DFT results

[HSE] NaSc(SO₄)₂ (P3, trigonal): calculated band gap = 6.7 eV
[r2SCAN+rVV10] TiSnO₄ (C2/m, monoclinic): ρ = 5.12 g cm⁻³, ΔE vs. competing phases = 78 meV atom⁻¹, crystal binding energy relative to isolated atoms = 5.89 eV atom⁻¹
[GGA-PBE] PtS-type platinum(II) oxide, compare: mixture: volume per atom (PBE) = 13.24 Å³ per atom, PBE formation energy = -0.242 eV atom⁻¹ [observed: volume = 12.34 Å³/atom (diffraction), formation enthalpy = -71.6 kJ/mol (298 K)]
[r2SCAN+rVV10] Ca₄PtN₃ (Amm2, orthorhombic): ΔE_f = -0.9 eV atom⁻¹
[HSE] AgAlSiTe₄ (Pc, monoclinic): calculated smallest direct gap = 2.09 eV, calculated electronic band gap E_g with SOC included = 1.69 eV
[r2SCAN+rVV10] CsTa₃Te₃ (P6₃/m, hexagonal): ρ = 8.19 g cm⁻³
[r²SCAN] Ba₃Al₂N₄ (Pnna, orthorhombic) (remark: without LO-TO splitting): top zone-centre optical mode = 694 cm^-1
[HSE06+D3] Hg₂CdCl₄ (C2/m, monoclinic): net magnetization = 0.0 Bohr magnetons per atom
[r²SCAN] K₂HfB₆O₁₂ (R3̄, rhombohedral): ΔE_f = -2.8 eV atom⁻¹
[r2SCAN+rVV10] Bi₅O₄S₂Cl₃ (I4mm, tetragonal): net magnetization = 0.0 Bohr magnetons per atom
[an independent-particle absorption spectrum (r2SCAN, shifted to HSE06's gap)] Hg₂Mo₂O₇ (P1̄, triclinic): birefringence (λ = 589 nm) = 0.527, refractive index at a wavelength of 589 nm = 2.53, calculated absorption onset offset E_onset − E_g = 0.23 eV
[r²SCAN] Sr3Ni6Zn2Ge (P-3m1): α_sol (flat surface) = 43 %, −ε′/ε″ (633 nm) = 0.12, R at 633 nm = 48 %, luminous transmittance in daylight (10 nm film) = 34 %, reflectance difference between polarizations at 633 nm = 16 points, average interband ε_2 from 800 to 2500 nm = 15.8
[G0W0 from r2SCAN] K₂InNbS₄ (I4̄2m, tetragonal), start: r²SCAN: G0W0-corrected r2SCAN minimum direct band gap = 2.88 eV, difference between the direct and fundamental band gaps (G0W0 from r2SCAN) = 0.22 eV
[r²SCAN] CaPrCo2O6 (R32) (remark: 4f moments left out): net magnetization = 0.5 Bohr magnetons per atom
[r2SCAN+rVV10] Cd₅Zr₂S₄Cl₁₀ (P2, monoclinic): atomic volume = 26 Å³ per atom
[HSE] gold(I) nitride (Pm3̄m, cubic): calculated band gap = 1.2 eV
[PBEsol with the coupling to phonons] TiIn (P4/mmm): Sommerfeld constant γ = 4.53 mJ/(mol K²)
[GGA-PBEsol] TaIrZn (Cmcm): net magnetization = 0.0 Bohr magnetons per atom
[HSE] LiRaF3 (P63/mmc): calculated band gap = 9.4 eV
[r²SCAN] orthorhombic tin monosulfide (Pnma, orthorhombic): minimum directional electron effective mass = 0.19 m0, heaviest principal electron mass = 0.31 m0, electron DOS mass = 0.36 m0, interband spacing to the next-higher band at the electron band edge = 0.00 eV, minimum energy separation to the next conduction band for states near the CBM = 0.00 eV, hole effective mass in the lightest direction = 0.22 m0 [observed: electron mass = 0.45 m_e (density-of-states, approximate), hole mass = 0.95 m_e (orthorhombic, density-of-states)]
[r²SCAN] GaOF (Pmn2₁, orthorhombic): ΔE_f = -2.4 eV atom⁻¹
[r2SCAN+rVV10] NaLiBa₂Bi₂ (P6̄m2, hexagonal): atomic volume = 35 Å³ per atom
[r²SCAN] SrCa3Pt (I4mm): ρ = 3.50 g cm⁻³, ΔE vs. competing phases = 29 meV atom⁻¹, crystal binding energy relative to isolated atoms = 3.23 eV atom⁻¹, density of states at the Fermi level = 0.55 per eV per atom
[r2SCAN+rVV10] potassium diiodoargentate (Pnma, orthorhombic): ρ = 4.46 g cm⁻³, ΔE vs. competing phases = 19 meV atom⁻¹, crystal binding energy relative to isolated atoms = 2.71 eV atom⁻¹
[r²SCAN] La₂MnRhO₆ (C2/m, monoclinic): atomic volume = 12 Å³ per atom
[r2SCAN+rVV10] Li₂PdPt (Pnma, orthorhombic): spin polarization of the current (negative for minority spin) = 0.0 %, √⟨v_F²⟩ = 8.59 10⁵ m/s, min. plasma freq. over all directions = 3.08 eV, ρ_0λ = 10.3 10⁻¹⁶ Ω m², ρ_0λ along the optimal transport axis = 6.7 10⁻¹⁶ Ω m², ρλ figure of merit along the least favorable axis = 39.6 10⁻¹⁶ Ω m²
[r2SCAN+rVV10] NaGe₂Si₄ (Cmcm, orthorhombic): spin polarization of the current (negative for minority spin) = 0.0 %, √⟨v_F²⟩ = 6.50 10⁵ m/s, min. plasma freq. over all directions = 2.30 eV, ρ_0λ = 23.7 10⁻¹⁶ Ω m², ρ_0λ along the optimal transport axis = 13.1 10⁻¹⁶ Ω m², ρλ figure of merit along the least favorable axis = 45.1 10⁻¹⁶ Ω m²
[r²SCAN] CaPt2Al2 (P4/nmm): α_sol (flat surface) = 31 %, −ε′/ε″ (633 nm) = 0.97, R at 633 nm = 72 %, luminous transmittance in daylight (10 nm film) = 34 %, reflectance difference between polarizations at 633 nm = 12 points, average interband ε_2 from 800 to 2500 nm = 53.0
[GGA-PBEsol] BeSnF4 (Pmn21): ΔE_f = -2.7 eV atom⁻¹
[r²SCAN] Li4Ge2I7Br (Pm), no spin: atomic volume = 31 Å³ per atom
[HSE] CuAlSi₂As₄ (I4̄2m, tetragonal): calculated smallest direct gap = 0.89 eV, ρ = 4.38 g cm⁻³
[r2SCAN with the coupling to phonons] Y₂C₂HBr (Cm, monoclinic): γ (r2SCAN) = 7.89 mJ/(mol K²)